Computed values

1. FRuS (P3m1): r²SCAN+rVV10 (remark: without LO-TO splitting) maximum zone-center phonon frequency (no LO-TO splitting) 413 cm⁻¹
2. HfLaNbO6 (P-31c), +0.5% biaxial strain in the (0001) plane: r2SCAN (remark: without LO-TO splitting) maximum zone-center phonon frequency (no LO-TO splitting) 716 cm⁻¹
3. Ti8Fe2ZnCd (I4/mmm), +1.5% uniaxial strain along [001], other dimensions held: PBEsol (remark: without LO-TO splitting) maximum zone-center phonon frequency (no LO-TO splitting) 334 cm⁻¹
4. MnP-type nickel monosilicide, +2% uniaxial strain along [100]: HSE06 (remark: without LO-TO splitting) maximum zone-center phonon frequency (no LO-TO splitting) 425 cm⁻¹ [measured: NiSi (Pnma): highest zone-centre phonon 398 cm⁻¹ (film, Raman scattering at room temperature)]
5. MgOCl (C2/m): MACE-MPA-0+D3(BJ) (machine-learned potential) (remark: without LO-TO splitting) maximum zone-center phonon frequency (no LO-TO splitting) 888 cm⁻¹
6. Al3As5B2 (Imm2), +3% biaxial strain in the (100) plane, other dimensions held: HSE06 (remark: without LO-TO splitting) maximum zone-center phonon frequency (no LO-TO splitting) 578 cm⁻¹
7. Al2InP3 (P3m1), at 1 GPa: r2SCAN (remark: without LO-TO splitting) maximum zone-center phonon frequency (no LO-TO splitting) 451 cm⁻¹
8. ordered Zr0.5Ti0.5Te2 (P2/m), -2% uniaxial strain along [001]: r²SCAN+D3(BJ) (remark: without LO-TO splitting) maximum zone-center phonon frequency (no LO-TO splitting) 250 cm⁻¹
9. CCr2N2Ti (P3m1): PBEsol (remark: without LO-TO splitting) maximum zone-center phonon frequency (no LO-TO splitting) 782 cm⁻¹
10. CrB-type GeY, -3.6% uniaxial strain along [100], other dimensions held: PET-OMat-S (machine-learned potential) (remark: without LO-TO splitting) maximum zone-center phonon frequency (no LO-TO splitting) 217 cm⁻¹
11. Cs2Na2OIBr (I4mm): r2SCAN (remark: without LO-TO splitting) maximum zone-center phonon frequency (no LO-TO splitting) 298 cm⁻¹
12. Be2Cd3Se5 (R3m), on the lattice of Be2Zn3Se5: r2SCAN (remark: without LO-TO splitting) maximum zone-center phonon frequency (no LO-TO splitting) 638 cm⁻¹
13. rock-salt magnesium telluride, at 2 GPa: PBEsol (remark: without LO-TO splitting) maximum zone-center phonon frequency (no LO-TO splitting) 176 cm⁻¹ [measured: MgTe (phase not stated) at ambient pressure: zone-centre TO phonon 235 cm⁻¹ (300 K, Raman spectroscopy)]
14. ordered HfS1.25Te0.75 (Pm), -0.8% uniaxial strain along [100]: rVV10 (remark: without LO-TO splitting) maximum zone-center phonon frequency (no LO-TO splitting) 301 cm⁻¹
15. Ag4Au3 (Immm): MACE-MPA-0 (machine-learned potential) (remark: without LO-TO splitting) maximum zone-center phonon frequency (no LO-TO splitting) 137 cm⁻¹
16. SiP (silicon phosphide) (C2/m), +3% uniaxial strain along [010], other dimensions held: PET-MAD-S 1.6+D3(BJ) (machine-learned potential) (remark: without LO-TO splitting) maximum zone-center phonon frequency (no LO-TO splitting) 518 cm⁻¹ [measured: unstrained SiP (Cmc21): highest zone-centre phonon 554 cm⁻¹ (polarised Raman)]
17. Al2In2NP3 (Amm2), -3% biaxial strain in the (001) plane: GFN1-xTB (tight binding) (remark: without LO-TO splitting) maximum zone-center phonon frequency (no LO-TO splitting) 413 cm⁻¹
18. ZrGeSb (P4/nmm), -1% uniaxial strain along [001]: SevenNet-l3i5 (machine-learned potential) (remark: without LO-TO splitting) maximum zone-center phonon frequency (no LO-TO splitting) 175 cm⁻¹
19. CoPt2Sn (P4/mmm): r2SCAN (remark: not the ground state; without LO-TO splitting) maximum zone-center phonon frequency (no LO-TO splitting) 194 cm⁻¹
20. Ca2NiRh3 (R-3m), +2% uniaxial strain along [1-100]: r2SCAN (remark: without LO-TO splitting) maximum zone-center phonon frequency (no LO-TO splitting) 253 cm⁻¹
21. ordered PbS0.25Se0.75 (R-3m): r2SCAN (remark: without LO-TO splitting) maximum zone-center phonon frequency (no LO-TO splitting) 206 cm⁻¹
22. ordered In0.25Al0.75Sb (P3m1), +3% biaxial strain in the (11-20) plane: PBEsol (remark: without LO-TO splitting) maximum zone-center phonon frequency (no LO-TO splitting) 302 cm⁻¹
23. CdNi2Sr (R-3m): PBEsol (remark: without LO-TO splitting) maximum zone-center phonon frequency (no LO-TO splitting) 244 cm⁻¹
24. ordered ZrS1.5Se0.5 (P-3m1): MACE-MPA-0+D3(BJ) (machine-learned potential) (remark: without LO-TO splitting) maximum zone-center phonon frequency (no LO-TO splitting) 311 cm⁻¹
25. InLa (Cmcm): PBEsol (remark: without LO-TO splitting) maximum zone-center phonon frequency (no LO-TO splitting) 152 cm⁻¹
26. AuCa2 (Cmce), +0.5% uniaxial strain along [100]: HISS (remark: without LO-TO splitting) maximum zone-center phonon frequency (no LO-TO splitting) 175 cm⁻¹
27. CaInZn2 (P4/mmm): PET-OMAD-S (machine-learned potential) (remark: without LO-TO splitting) maximum zone-center phonon frequency (no LO-TO splitting) 213 cm⁻¹
28. Br6HfMn (R-3): HSE06 (remark: without LO-TO splitting) maximum zone-center phonon frequency (no LO-TO splitting) 210 cm⁻¹
29. ordered In1.5Ga0.5NSb (C2/m): HSE06 (remark: without LO-TO splitting) maximum zone-center phonon frequency (no LO-TO splitting) 455 cm⁻¹
30. Y2NiZnSi2 (Pmm2), at 2.5 GPa: r2SCAN (remark: without LO-TO splitting) maximum zone-center phonon frequency (no LO-TO splitting) 385 cm⁻¹
31. MnP-type palladium monosilicide: HSE06 (remark: without LO-TO splitting) maximum zone-center phonon frequency (no LO-TO splitting) 391 cm⁻¹
32. CsI6LaNa2 (R3): r2SCAN (remark: without LO-TO splitting) maximum zone-center phonon frequency (no LO-TO splitting) 150 cm⁻¹